We ran SevenNet-0 (machine-learned potential) on InZnAsSe [R3m, no. 160] (under biaxial strain of +1.5% in the (0001) plane) and found that its energy relative to the unstrained cell is 3.149 meV/atom and its mean in-plane stress, positive in tension is 1.207 GPa.
When Rh2UGe2 [I4/mmm, no. 139] (+1.6% [100] uniaxial strain) is calculated with hybrid DFT (HSE06), the calculated band gap is 0.00 eV. When unstrained Rh2UGe2 (phase not stated) is measured, the band gap is 0 eV (a metal, no gap).
When In4Cu3 [C2/m, no. 12] is calculated with DFT-PBEsol, the density is 8.013 g/cm³, the mean distance to the nearest neighbour is 2.578 Å, the lattice constant a is 7.374 Å, the lattice constant b is 4.238 Å, the lattice constant c is 8.968 Å and the β of the conventional cell is 106.0 °.
We ran rev-vdW-DF2 on Hf4SiC5 [R3m] and found that its density of states within about 0.2 eV of the Fermi level is 0.531 states/eV per atom.
When SnSi4 [Imm2, no. 44] is calculated with PET-OMAD-S (machine-learned potential), the formation energy is 0.08 eV per atom.
We ran hybrid DFT (HSE06) on LuBaP2O8 [P-3m1, no. 164] (under biaxial strain of -2% in the (0001) plane) and found that its volume is 15.5 Å³ per atom.
When Ni7Pt [P-6m2, no. 187] is calculated with SevenNet-0 (machine-learned potential), the volume is 11.5 Å³ per atom.
We ran MACE-MPA-0 (machine-learned potential) on Ti2SeS [P-3m1, no. 164] and found that its volume is 16.0 Å³ per atom.
When FePt6Zn [P4/mmm] is calculated with MS-PBEl (remark: doubtful: it includes the strain energy of another functional's geometry), the formation energy is -0.33 eV per atom.
We ran PET-OMAD-S (machine-learned potential) on Cu3SbSe4 [I-42m, no. 121] (-2.25% biaxial strain in (110), no Poisson relaxation) and found that its energy relative to the unstrained cell is 10.69 meV/atom and its mean in-plane stress, positive in tension is -3.622 GPa.
We ran r2SCAN+D3(BJ) on ScSb5Te9 [P3m1] and found that its mean electron effective mass is 0.19 electron masses.
We ran HSE06+D3 on C16H10ZnN4O2 [P-1, no. 2] (+2.4% [100] uniaxial strain) and found that its lattice constant a is 3.957 Å, its lattice constant b is 8.299 Å, its lattice constant c is 10.40 Å, its density is 1.781 g/cm³, its mean distance to the nearest neighbour is 1.194 Å and its shortest distance from H to its first shell of neighbours is 1.081 Å.
We ran v2-sregTM on MoRu2AlN4 [P3m1, no. 156] (in the unit cell of CrRu2MoN4) and found that its density of states within about 0.2 eV of the Fermi level is 0.588 states/eV per atom.
We ran hybrid DFT (HSE06) on BiOsCa2O6 [R-3, no. 148] (under biaxial strain of -3% in the (0001) plane) and found that its largest spin moment on one atom is 2.246 μB, its median energy of the optical transitions is 6.900 eV, its energy relative to the unstrained cell is 24.28 meV/atom and its mean in-plane stress, positive in tension is -9.307 GPa.
When GaAg7 [Pmmm, no. 47] is calculated with DFT (r2SCAN), the density is 9.979 g/cm³, the mean distance to the nearest neighbour is 2.871 Å, the lattice constant a is 2.914 Å, the lattice constant b is 5.769 Å, the lattice constant c is 8.163 Å and the mean distance from the Ga site to its 12 nearest neighbours is 2.879 Å.
When K2TeI2Br2 [Fmmm] is calculated with hybrid DFT (HSE06), the calculated band gap is 2.36 eV.
When Mg5Se4Te [R3m, no. 160] is calculated with DFT-PBEsol, the formation energy is -1.12 eV per atom.
We ran LDA (VWN) on ZnTa3 [Pm-3n, no. 223] (remark: doubtful) and found that its density of states within about 0.2 eV of the Fermi level is 1.291 states/eV per atom.
We ran DFT-PBEsol on InCdKCl6 [P312, no. 149] (in the unit cell of RbCdInCl6) (remark: doubtful) and found that its hole mass (harmonic mean over directions) is 4.509 m_e.
We ran rMS-RPBEl on Al7Co2Nb2Ta [Cm, no. 8] (-0.75% [010] uniaxial strain) and found that its density of states within about 0.4 eV of the Fermi level is 0.628 states/eV per atom.
When NiAs-type niobium(II) sulfide is calculated with DFT (r2SCAN), the volume is 15.6 Å³ per atom. Measurements on it find a volume of 15.42 Å³/atom (diffraction).
When Ga2STe2 [C2/m] is calculated with MACE-MPA-0 (machine-learned potential) (remark: doubtful: it includes the strain energy of another functional's geometry), the formation energy is -0.43 eV per atom.
When BiTl4Na4Cs4Sb3 [R3m, no. 160] is calculated with PET-OMat-S (machine-learned potential), the volume is 42.2 Å³ per atom.
When strontium orthogermanate (Sr2GeO4) [P21/c, no. 14] is calculated with SCAN (remark: doubtful: it includes the strain energy of another functional's geometry), the formation energy is -2.78 eV per atom.
We ran DFT (LDA) on In3PAs2 [Imm2] and found that its calculated band gap is 0.00 eV. When In3PAs2 (alloy, F-43m) is measured, the band gap is 0.7 eV (0 K, transmission edge and photoluminescence).
We ran DFT (r2SCAN) on GaNiRu2Sc4 [R-3m, no. 166] and found that its volume is 16.7 Å³ per atom.
We ran DFT-PBEsol on ZnPdSrAs2 [I-4m2, no. 119] and found that its density of states within about 0.2 eV of the Fermi level is 0.442 states/eV per atom.
We ran LAK on Ni3Sb [P63/mmc, no. 194] (under an applied pressure of 15 GPa) and found that its density of states within about 0.2 eV of the Fermi level is 0.666 states/eV per atom.
We ran CHGNet 0.3.0+D3(BJ) (machine-learned potential) on tetragonal tungsten bronze Nb5LaK2O15 [P4/mbm, no. 127] (under biaxial strain of -2.4% in the (001) plane) and found that its energy relative to the unstrained cell is 15.74 meV/atom and its mean in-plane stress, positive in tension is -7.634 GPa.
We ran DFT-PBEsol on pyrite-type GeN2 [Pa-3, no. 205] (under biaxial strain of -0.5% in the (001) plane) and found that its hole mass (harmonic mean over directions) is 0.487 m_e, its energy relative to the unstrained cell is 0.896 meV/atom and its mean in-plane stress, positive in tension is -3.023 GPa.
When BeNa2GeSb2 [P3m1, no. 156] is calculated with DFT (r2SCAN), the onset of strong absorption (10 per μm) is 1.731 eV, the reflectance at 589 nm is 42.38 %, the refractive index at 589 nm is 4.330, the extinction coefficient at 589 nm is 1.284, the refractive index at 193 nm is 1.003 and the extinction coefficient at 193 nm is 2.060.
When VNiSc2O6 [R3, no. 146] is calculated with hybrid DFT (HSE06), the net magnetic moment is 0.30 μB per atom.